Computed values

[DFT-PBEsol] YGaH₆ in R-3m, (0001) biaxial strain, ε = -1%: DOS within ~0.2 eV of E_F = 0.117 states/eV per atom, strain energy = 0.900 meV per atom, average in-plane stress (σ_xx + σ_yy)/2 (tensile > 0) = -1.743 GPa
[DFT-PBEsol] RuCuAl₄ in R-3m: C33 = 203.6 GPa, C44 = 40.22 GPa, ħω_p (directional average) = 5.716 eV, in-plane Drude plasma frequency = 6.426 eV, ħω_p,c = 3.928 eV, orientation-averaged ρλ product = 11.87 10⁻¹⁶ Ω m²
[DFT-PBEsol] BaCa3Se4 in P4/mmm: average electron effective mass = 0.39 mₑ
[SCAN] NaLaAuSb in F-43m: volume per atom = 26.4 Å^3/atom
[DFT-r2SCAN] Sc2Ag4Cu2B in I4/mmm: volume per atom = 16.0 Å^3/atom
[HISS] Na₂CsNbO₄ in I-42m, -3% equibiaxial strain in (001), other strain components zero: calculated min. direct gap = 6.389 eV, strain energy = 12.97 meV per atom, average in-plane stress (σ_xx + σ_yy)/2 (tensile > 0) = -4.201 GPa
[PET-OMAD-S (machine-learned potential)] Ta₂Ag in I4/mmm: volume per atom = 17.2 Å^3/atom
[DFT-PBEsol] MgPt₂Ga in P4/mmm: lowest q = 0 optical phonon frequency ν_opt (minus sign if imaginary) = 79.31 cm-1, basal-plane ρ_e-ph at 300 K = 5.962 uOhm cm, phonon contribution to the c-axis resistivity at 300 K = 2.930 uOhm cm, λ = 0.208, electronic MFP λ_e (T = 300 K) = 30.20 nm
[DFT-r2SCAN] Li₄CuNBrCl in Imm2, (010) biaxial strain, ε = +0.5%: lowest q = 0 optical phonon frequency ν_opt (minus sign if imaginary) = 87.80 cm-1, ⟨ε_∞⟩ = 4.032, polarization-averaged long-wavelength refractive index = 2.008
[DFT (LDA)] Mn2CoIn in F-43m, -0.5% biaxial strain in the (111) plane (remark: not the ground state): DOS within ~0.2 eV of E_F = 0.897 states/eV per atom, mean Fermi velocity ⟨v_F⟩ = 2.622 10⁵ m/s, DOS spin polarization near E_F = -39.35 %, largest single-site spin moment (m_max) = 3.273 μ_B
[RPA@r2SCAN] SnHfO₃ in R3m: heat of formation = -2.70 eV atom⁻¹
[DFT-PBEsol] TaTe₄ in P4/mcc, -0.8% axial strain in the [001] direction: calculated band gap = 0.00 eV [expt.: unstrained TaTe4 (P4/mcc): band gap = 0 eV (metallic, no gap)]
[vdW-DF-cx] phi-AgIn₂, at p = 2 GPa: DOS within ~0.2 eV of E_F = 0.386 states/eV per atom
[vdW-DF3-opt2] Gd2S3-type Sc2O3 in Pnma: volume per atom = 10.3 Å^3/atom [expt.: Sc2O3 (Ia-3): volume = 11.89 Å³/atom (296 K, diffraction)]
[RPA@r2SCAN] AgZnPO₄ in I-4: heat of formation = -1.81 eV atom⁻¹
[DFT-r2SCAN] Ta₂VC₂ in R-3m: DOS within ~0.2 eV of E_F = 0.363 states/eV per atom, ħω_p (directional average) = 5.046 eV, in-plane Drude plasma frequency = 4.759 eV, ħω_p,c = 5.577 eV, orientation-averaged ρλ product = 12.26 10⁻¹⁶ Ω m², in-plane ρλ product = 13.32 10⁻¹⁶ Ω m²
[DFT-r2SCAN] CdPb₂HgS₃Se in Pm: calculated band gap = 1.46 eV
[rSCAN] MnAl in Pm-3m: DOS within ~0.2 eV of E_F = 0.462 states/eV per atom, mean Fermi velocity ⟨v_F⟩ = 5.812 10⁵ m/s, DOS spin polarization near E_F = -50.43 %, largest single-site spin moment (m_max) = 3.504 μ_B [expt.: MnAl (τ, P4/mmm): ordered moment = 1.94 μB (for Mn)]
[r2SCAN+rVV10] ZrTi₃S₇Se in P3m1: volume per atom = 20.5 Å^3/atom
[DFT-PBEsol] Zr2SnN in R-3m: lowest q = 0 optical phonon frequency ν_opt (minus sign if imaginary) = 88.97 cm-1
[DFT-PBEsol] TaMn4Pt in F-43m (remark: without LO-TO splitting): highest phonon wavenumber at q = 0 (without LO–TO splitting) = 354 cm-1
[DD-r2SCANH] ordered Cs₀.₅Rb₀.₅Te in Pmc2₁, +2% equibiaxial strain in (001), other strain components zero: calculated min. direct gap = 2.539 eV
[r2SCAN+rVV10] CsAgCdO₂ in C2/m: average electron effective mass = 0.42 mₑ
[optB88-vdW] TlPF₆ in R-3m, (0001) biaxial strain, ε = +0.8%: strain energy = 0.336 meV per atom, average in-plane stress (σ_xx + σ_yy)/2 (tensile > 0) = 0.564 GPa